When Co incorporated on the Mn sublattice (Co(Mn)) in B2 PdMn in Pm-3m (1 out of 16) is calculated with DFT (r2SCAN) (remark: doubtful: it includes the strain energy of another functional's geometry), the ΔE_sub is 1.00 eV.

We ran DFT (r2SCAN) on the NaSb (001) surface in P21/c (thickness t = 5.5 Å) and found that its ionization potential (IP) is 3.68 eV.

We ran DFT (PBE) on Ga2Al3Sb4As in R3m and found that its unit-cell parameter a is 4.335 Å and its c lattice constant is 53.02 Å.

When a sheet of β-GaSe in P63/mmc (3 layers) is calculated with PBE+D3(BJ), the orientationally averaged effective hole mass (harmonic average) is 1.791 m_0.

We ran DFT (r2SCAN) on Cd incorporated on the In sublattice (Cd(In)) in InAlPSb in P3m1 (1 out of 9) and found that its DOS within ~0.4 eV of EF is 0.099 states/eV per atom.

We ran revTPSS on InGaSTe in C2 and found that its ΔEf is -0.33 eV atom⁻¹.

We ran DFT (PBEsol) on a sheet of In2TeS (remark: doubtful) and found that its ionization potential (IP) is 5.50 eV.

When the RuCoAl2 (110) surface in P4/mmm (thickness t = 10.3 Å) is calculated with DFT (PBEsol), the DOS within ~0.2 eV of EF is 0.799 states/eV per atom.

When the (100) surface of CuH2 in P42/mnm (12.5 Å film) is calculated with DFT (LDA), the surface energy γ is 0.26 J/m^2.

Measurements on MgTiO3 (R-3) find a bulk modulus of 161 GPa (single crystal, high-pressure single-crystal X-ray diffraction). When magnesium titanium trioxide (MgTiO3) in C2/m is calculated with MACE-MPA-0 (machine-learned potential), the bulk elastic modulus is 149 GPa.

We ran HSE06@PBE on the Al2GeSiO7 (010) surface in Cm (thickness t = 3.9 Å) and found that its calculated energy band gap is 2.95 eV.

We ran PET-OMat-S (machine-learned potential) on the scheelite-type rubidium pertechnetate (001) surface (thickness t = 13.1 Å) and found that its surface energy γ is 0.12 J/m^2.